Ta5Nb4 (space group I4/mmm); DFT-r2SCAN; ρ 13.05 g/cm^3; mean NN distance 2.848 angstrom; lattice parameter a 9.915 angstrom; c 3.304 angstrom; average of the 8 shortest interatomic distances from the Nb site 2.856 angstrom
C6H8N2O2 (space group P21/c), at 6 GPa; DD-PBE0; calculated band-gap energy 3.77 eV
BiNbO4 (space group P-1), +1% biaxial strain in the (010) plane; DFT-r2SCAN; calculated smallest direct gap 3.127 eV [lab value: unstrained BiNbO4 (P-1): band gap 3.36 eV (powder, diffuse reflectance)]
LiLa2FeO6 (space group R-3), uniaxial strain ε = -0.75% along [0001]; mBJ (remark: not the ground state); magnetic moment per atom 0.30 μ_B/atom